Crystal, Space group, Case, observed, Theory, Remark, Result
In3TlAs4, "P3m1, #156", -, -, GFN1-xTB (tight binding), -, elastic stiffness constant C44 12.16 GPa
Sr2CaMoO6, I4/m, -, "Sr2CaMoO6 (P21/c): band gap 2.7 eV (powder, diffuse reflectance)", DFT (LDA), -, calculated VBM–CBM gap 2.3 eV
ordered Ga1.5Al0.5O3, "Cm, #8", +1.5% biaxial strain parallel to (001), -, PET-OMat-S (machine-learned potential), -, average volume per atom 11 Å^3/atom
zinc-blende ZnS, F-43m, -, "band gap 3.6 eV (sphalerite, at Γ)", DFT (r2SCAN), -, calculated VBM–CBM gap 2.7 eV
Al5BN3P3, "Cm, #8", at 3 GPa, -, DFT (PBE), doubtful, density of states within about 0.4 eV of the Fermi energy 0.074 states/eV per atom
GaAl2Sb2As, P3m1, +2% biaxial strain in the (10-10) plane, -, DFT (PBE), -, average volume per atom 29 Å^3/atom
PtHfSi2, "Pmmm, #47", using the TiPtSi2 cell parameters, -, DFT (PBEsol), -, density of states within about 0.2 eV of the Fermi energy 0.435 states/eV per atom; ⟨v_F⟩ 5.970 10⁵ m/s
anti-CdCl2-type caesium oxide, "R-3m, #166", -1.2% biaxial strain parallel to (0001), -, DFT (PBE), -, m_e* 0.45 m_0
Ag2In2Si, Cm, at 16 GPa, -, DFT (PBEsol), -, density of states within about 0.2 eV of the Fermi energy 0.326 states/eV per atom
ordered PtPdGe0.5Si1.5, "Pm, #6", -4.5% biaxial strain parallel to (001), -, DFT (LDA), -, average volume per atom 14 Å^3/atom
orthorhombic perovskite potassium niobate, -, initial symmetry Pm, -, GW (G0W0@PBE), -, calculated minimum direct band gap 4.457 eV
Al16Co9La2, "Immm, #71", -, -, DFT (PBE), -, max. atomic spin moment m_s 0.000 μB
Zn2PCl, "P3m1, #156", "+3% biaxial strain in (0001), no Poisson relaxation", -, PBE+D3, -, calculated VBM–CBM gap 0.0 eV
tetragonal BaTiO3, P4mm, "+1.6% uniaxial strain along [001], other dimensions held", -, DFT (PBE), -, strain-induced change in total energy 0.593 meV per atom; stress along the uniaxial loading direction (positive for tension) 1.188 GPa
ordered Mg0.25Hg0.75S0.75Se0.25, "Pm, #6", +1% biaxial strain parallel to (001), -, DFT (PBE), -, "strain-induced change in total energy 1.119 meV per atom; average in-plane normal stress (+ tensile, − compressive) 0.688 GPa"
ordered Ge0.125Si0.875, "R3m, #160", -, -, PET-OMat-S (machine-learned potential), -, lowest zone-centre optic mode frequency (negative when imaginary) 78.87 cm⁻¹
Mg3MnO4, Pm-3m, -1% biaxial strain in the (001) plane, -, DFT (PBEsol), -, ρ_calc 4.163 g/cm³; ⟨d_NN⟩ 2.110 angstrom; shortest Mg–X distance (X in the first shell) 2.110 angstrom; maximum distance from Mg to its first-shell neighbors 2.149 angstrom; ε_zz (z normal to the (001) plane) 0.835 %
Mg3PAs, "Pmm2, #25", "+3% biaxial strain in (010), no Poisson relaxation", -, SevenNet-l3i5 (machine-learned potential), -, "strain-induced change in total energy 15.93 meV per atom; average in-plane normal stress (+ tensile, − compressive) 3.454 GPa"
Sr4N2O, I4/mmm, -, -, r²SCANh, -, calculated VBM–CBM gap 0.8 eV
NiScP, "F-43m, #216", -, -, WC, -, calculated VBM–CBM gap 0.6 eV
ordered Ga0.25Al0.75Sb, "I-42m, #121", -, -, DFT (LDA), -, total-energy difference E − E(ordered P-4m2) 0.719 meV per atom
diamond-cubic Ge, Fd-3m, -, "Vickers hardness 780 kgf/mm², or 7.65 GPa (diamond), longitudinal speed of sound 5.295 km/s (cubic, 0 K), transverse speed of sound 3.207 km/s (cubic, 0 K), Debye temperature 370 K (diamond)", WC, -, empirically estimated Vickers hardness 6.963 GPa; longitudinal sound velocity v_l (polycrystalline) 4.972 km s⁻¹; polycrystalline shear wave velocity 2.966 km s⁻¹; θ_D from elastic constants 343.6 K
CaHgAs, P63/mmc, -, -, SevenNet-0 (machine-learned potential), doubtful: the cell is unstable against strain in DFT, elastic stiffness constant C11 52.89 GPa; elastic stiffness constant C12 76.46 GPa; elastic stiffness constant C13 25.47 GPa; elastic stiffness constant C33 49.87 GPa; elastic stiffness constant C44 9.39 GPa
rhombohedral Sb, R-3m, +1.5% biaxial strain in the (0001) plane, unstrained Sb (R-3m): volume 30.14 Å³/atom (diffraction), DFT (PBEsol), -, average volume per atom 30 Å^3/atom
Nb4CN3, "Amm2, #38", P-6m2-type ordering, -, DFT (LDA), -, density of states within about 0.4 eV of the Fermi energy 0.340 states/eV per atom; total-energy difference E − E(ordered Cmm2) -0.992 meV per atom
Ta2MoSi6, Immm, -, -, PET-OMat-S (machine-learned potential), -, incompressibility 184 GPa
MgCu2-type V2Zr, -, +1% biaxial strain parallel to (110), unstrained V2Zr (Fd-3m): volume 17.09 Å³/atom (diffraction), SCAN, -, average volume per atom 16 Å^3/atom
Sn2Cu3Ag3, "Amm2, #38", -2% biaxial strain parallel to (010), -, DFT (PBE), doubtful, strain-induced change in total energy 3.607 meV per atom
honeycomb sodium iridate, -, +1.5% uniaxial deformation along [100], -, SevenNet-l3i5 (machine-learned potential), -, average volume per atom 12 Å^3/atom
LaLuO3 (lanthanum lutetium oxide), "P3m1, #156", +1.2% biaxial strain parallel to (0001), -, DFT (PBE), without LO-TO splitting, top zone-centre optical mode 514 cm⁻¹
AlCo2Ti, "P4/mmm, #123", -, "AlCo2Ti (L2_1 Heusler, Fm-3m): saturation moment per atom 0.185 μB", DFT (r2SCAN), -, magnetic moment per atom 0.3 μB/atom
ordered Hf0.25Ti0.75O2, "Cmmm, #65", +3% biaxial strain parallel to (010), -, DFT (PBE), -, maximum distance from Hf to its first-shell neighbors 2.119 angstrom; ε_zz (z normal to the (010) plane) -0.934 %